crystal & symmetry & system & theory & remark & result & experimental value \\
\hline
MoCoNiSi$_6$ & Imm2, No. 44 & - & r²SCAN+rVV10 & - & density of states within about 0.2 eV of the Fermi level 0.268 states/eV per atom & - \\
Pd$_6$AuCu & P4/mmm, No. 123 & - & EAM (force field) & - & shear modulus (Hill average) 45.26 GPa; Young's modulus (Hill average) 125.3 GPa; elastic constant C11 214.8 GPa; elastic constant C12 163.5 GPa; elastic constant C13 164.5 GPa; elastic constant C33 213.2 GPa & - \\
Cu2ZnY2S5 & Cm & - & SG4 & - & mean electron effective mass 0.47 m_e & - \\
FeCoCd & P6$_3$/mmc, No. 194 & - & r²SCAN & - & volume 14.4 Å³/atom & - \\
V$_6$WFe & Amm2, No. 38 & - & AM05 & - & density of states within about 0.2 eV of the Fermi level 1.095 states/eV per atom & - \\
Ta4Pt5 & I4/mmm & - & MS-PBEl & - & density of states within about 0.2 eV of the Fermi level 0.950 states/eV per atom & - \\
CdHg$_2$Zn$_2$Se$_5$ & R3m, No. 160 & - & PBEsol & - & formation energy -0.42 eV/atom & - \\
BaAl$_2$ZrO$_6$ & R32, No. 155 & - & HSE06 & - & calculated band gap 4.60 eV & - \\
V4Pd4AgAu3 & C2 & +0.5% biaxial strain in the (001) plane & PBEsol & doubtful & density of states within about 0.4 eV of the Fermi level 0.805 states/eV per atom; largest spin moment on one atom 0.846 μB; energy relative to the unstrained cell 0.501 meV/atom; mean in-plane stress, positive in tension 1.182 GPa & - \\
Sn4B2TeSe & P-6m2 & - & LDA & - & formation energy 0.35 eV/atom & - \\
Cs2GeClBr3 & Immm & -3% biaxial strain in the (001) plane & HSE06 & - & volume 36.6 Å³/atom & - \\
B2 CoGa & Pm$\bar{3}$m, No. 221 & biaxial ε$_∥$ = -0.75%, (111) plane & r²SCAN+rVV10 & - & density of states within about 0.2 eV of the Fermi level 0.601 states/eV per atom; mean Fermi velocity 2.689 10⁵ m/s; energy relative to the unstrained cell 1.658 meV/atom; mean in-plane stress, positive in tension -3.221 GPa & - \\
LuBiK$_2$F$_8$ & P4/mmm, No. 123 & - & PBEsol & - & formation energy -3.09 eV/atom & - \\
Cd$_3$Hg$_2$SSe$_4$ & R3m, No. 160 & - & MACE-MPA-0 (machine-learned potential) & - & bulk modulus 40 GPa & - \\
HfV2SnS8 & P2/m & spins alternating (001) planes & r²SCAN+D3(BJ) & - & density 4.483 g/cm³; mean distance to the nearest neighbour 2.427 Å & - \\
Mg$_2$Cu$_3$ZnS$_6$ & P2/m, No. 10 & - & PBEsol & - & density of states within about 0.4 eV of the Fermi level 0.351 states/eV per atom & - \\
TaNiGa$_2$ & P4/mmm, No. 123 & - & AM05 & doubtful & mean Fermi velocity 4.288 10⁵ m/s & - \\
LiNbRhIn & F$\bar{4}$3m, No. 216 & - & HSE06 & - & calculated band gap 1.10 eV & - \\
Ni$_2$Pd$_2$Cu & Cmcm, No. 63 & - & PBEsol & - & density of states within about 0.2 eV of the Fermi level 1.361 states/eV per atom; spin polarisation near the Fermi level -68.96 %; largest spin moment on one atom 0.752 μB & - \\
C$_9$H$_5$N & P$\bar{1}$, No. 2 & P = 2 GPa & HSE06+D3(BJ) & - & calculated smallest direct gap 3.761 eV & - \\
θ-tantalum(III) nitride & - & - & r²SCAN & - & volume 10.8 Å³/atom & volume = 10.78 Å³/atom (diffraction) \\
TlCoF$_3$ & P4/mmm, No. 123 & - & r²SCAN & - & density of states within about 0.4 eV of the Fermi level 0.721 states/eV per atom; largest spin moment on one atom 2.738 μB & - \\
In2AlTeSe2 & Cm & -3% biaxial strain in the (001) plane, other dimensions held & LDA & - & calculated band gap 1.15 eV & - \\
IrGa & R$\bar{3}$m, No. 166 & - & HSE06 & doubtful: it includes the strain energy of another functional's geometry & formation energy -0.39 eV/atom & IrGa (Pm-3m): formation enthalpy = -86.6 kJ/mol (298 K, direct synthesis calorimetry) \\